First-principles data

Formula & Symmetry & System & Theory & Remark & Result & observed \\
\hline
iron monoboride & P-6m2, hexagonal & (11-20) in-plane biaxial strain of +2.25%, no out-of-plane cell relaxation & PET-OMAD-S (machine-learned potential) & without LO-TO splitting & highest optical phonon frequency at Γ 605 cm⁻¹ & - \\
WC-type niobium nitride & - & sheared by +4.5% between the [11-20] and [1-100] axes & SevenNet-l3i5 (machine-learned potential) & - & ΔE vs. the undeformed cell 10.18 meV/atom; shear component of the stress tensor 6.544 GPa & - \\
AlCTi3 & Pm-3m, cubic & under biaxial strain of -1.2% in the (001) plane & HSE06 & without LO-TO splitting & highest optical phonon frequency at Γ 757 cm⁻¹ & - \\
Ta3ZrW2 & P4/mmm & +2% uniaxial strain along [001] & PET-OMAD-S (machine-learned potential) & - & wavenumber of the lowest-lying optical phonon at the Brillouin zone centre (negative if imaginary) 62.90 cm⁻¹ & - \\
AuPO4 & C2/c & - & r2SCAN & doubtful: two programs disagree under PBEsol & b-axis lattice constant 5.753 angstrom & - \\
ordered Sn0.5Ge0.25Si0.25 & C2, monoclinic & under uniaxial strain of +2.4% in the [100] direction, other dimensions fixed & GFN1-xTB (tight binding) & - & ΔE vs. the undeformed cell 5.251 meV/atom; uniaxial stress (+ tensile, − compressive) 2.480 GPa & - \\
tungsten dioxide & R3m, rhombohedral & - & rVV10 & - & highest zone-center phonon frequency of the computed cell 694.1 cm⁻¹ & - \\
Br6Cs2HgSn & R-3, rhombohedral & under biaxial strain of +1.2% in the (0001) plane & evGW0@r²SCAN & - & theoretical band gap 1.25 eV & - \\
barium metaphosphate & P-31m, trigonal & - & r²SCAN+D4 & - & wavenumber of the lowest-lying optical phonon at the Brillouin zone centre (negative if imaginary) 103.4 cm⁻¹; average high-frequency dielectric constant 3.089; orientationally averaged refractive index in the long-wavelength limit 1.758; birefringence (ne − no) 0.003 & BaP2O6 (amorphous): refractive index 1.5899 (at 546.06 nm, melt-quenched glass) \\
Au2GaY3 & P4/mmm, tetragonal & - & PBEsol & - & wavenumber of the lowest-lying optical phonon at the Brillouin zone centre (negative if imaginary) 47.85 cm⁻¹ & - \\
AsLaRh2Si & I4mm, tetragonal & - & PBEsol & without LO-TO splitting & highest optical phonon frequency at Γ 340 cm⁻¹ & - \\
MgCdCu4O6 & Pmm2 & - & LDA & - & energy of mixing ΔE_mix (reference states: MgCu2O3 and CdCu2O3, both in space group Pmmn) 5.857 meV/atom & - \\
InAl3P3As & Pmm2 & - & GFN1-xTB (tight binding) & - & atomic volume 22.6 Å3/atom & - \\
S6SnTiZr & P3m1, trigonal & - & LDA & - & me* 0.75 m0 & - \\
Ge2MoSi2Ti & Amm2, orthorhombic & - & HSE06 & - & atomic volume 14.4 Å3/atom & - \\
Cd8SeTe7 & P-4m2 & - & PET-OMat-S (machine-learned potential) & - & wavenumber of the lowest-lying optical phonon at the Brillouin zone centre (negative if imaginary) 32.00 cm⁻¹; Tr(κL)/3 at room temperature 4.065 W/m·K; lattice thermal conductivity perpendicular to the c axis at room temperature 3.998 W/m·K; lattice thermal conductivity κL along c at room temperature 4.199 W/m·K; mean κ_lat of the monoisotopic crystal at room temperature 4.117 W/m·K & - \\
GeHf & P6_3/mmc, hexagonal & initial structure: wurtzite & AM05 & - & density of states within about 0.2 eV of the Fermi energy 0.159 states/eV per atom; relative energy E_rel (reference: Fm-3m structure) 429.4 meV/atom & - \\
As2Ga4NP & R3m, rhombohedral & - & LDA & - & atomic volume 18.7 Å3/atom & - \\
Co8N & Fm-3m, cubic & - & r2SCAN & - & a-axis lattice constant 7.173 angstrom; density ρ 8.736 g/cm³; nearest-neighbor distance averaged over all atoms 2.025 angstrom; d_min(Co–first shell) 1.878 angstrom; largest Co–ligand distance in the first coordination shell 2.538 angstrom & - \\
PtZn2Cu4 & I4/mmm & - & LDA (VWN) & - & density of states within about 0.2 eV of the Fermi energy 0.202 states/eV per atom & - \\
CsBrCl2 & P63/mmc & - & mTASK & doubtful & hole eff. mass (directional harmonic avg.) 2.717 m0 & - \\
ordered In0.5Al0.5S0.5Te0.25Se0.25 & Pm, monoclinic & - & DD-RSH-CAM & - & theoretical band gap 1.77 eV & - \\
O3SbY & R3m, rhombohedral & - & vdW-DF-C09 & - & me* 0.68 m0 & - \\
cubic zinc sulfide & - & sheared by +4.5% between the [110] and [001] axes & r2SCAN & - & theoretical minimum direct band gap 2.551 eV & unstrained ZnS (F-43m): band gap 3.7 eV (295 K, optical transmission) \\
Al3VZr2 & R-3m, rhombohedral & - & HSE06 & without LO-TO splitting & highest optical phonon frequency at Γ 456 cm⁻¹ & - \\
Al2Mo3Nb3 & R32, rhombohedral & - & PBEsol & - & atomic volume 15.9 Å3/atom & - \\
SbTaTi2 & P4/mmm, tetragonal & - & PBEsol & - & atomic volume 17.5 Å3/atom & - \\
Ru3PtNi2 & P3m1 & - & AM05 & - & atomic volume 12.8 Å3/atom & - \\
LuRu & Pm-3m & - & HSE06 & - & theoretical band gap 0.00 eV & - \\
AuScTe2 & R-3m, rhombohedral & - & r2SCAN & - & wavenumber of the lowest-lying optical phonon at the Brillouin zone centre (negative if imaginary) 46.00 cm⁻¹ & - \\
Sc6NiRu2Ir3 & C2/m & +1% uniaxial strain along [010] & HSE06 & - & density of states within about 0.4 eV of the Fermi energy 0.275 states/eV per atom; ΔE vs. the undeformed cell 1.216 meV/atom; uniaxial stress (+ tensile, − compressive) 2.349 GPa & - \\
InIrNiSc & F-43m, cubic & - & PBEsol & - & wavenumber of the lowest-lying optical phonon at the Brillouin zone centre (negative if imaginary) 124.7 cm⁻¹ & - \\